Compound; Space group; Case; Theory; Volume [Å³ per atom]; observed
Ru₂Ge₃; R3̄c; -; r2SCAN meta-GGA; 17.0; Ru2Ge3 (Pbcn): volume = 14.68 Å³/atom (diffraction)
BiP; R3m; 0.5 GPa; DFT (PBEsol); 24.6; -
tetradymite-type Bi₂Te₂Se; R3̄m; -1.5% uniaxial strain parallel to [11̄00]; rVV10; 33.8; -
CoZr₂Ge; P2₁/m; +0.5% equibiaxial strain in (010); DFT (PBEsol); 17.4; -
Pt2NiZn; Pmmm; spins ferromagnetic; r2SCAN meta-GGA; 13.7; -
C₁₀H₁₀O₄S₂; P1̄; 8 GPa; rVV10; 7.9; C10H10O4S2 (P-1) at ambient pressure: volume = 10.29 Å³/atom (296 K, diffraction)
HfAg₃NaS₄; Imm2; -; HSE06 hybrid DFT; 27.2; -
rock-salt KS; -; -; PET-OMat-S (machine-learned potential); 34.4; -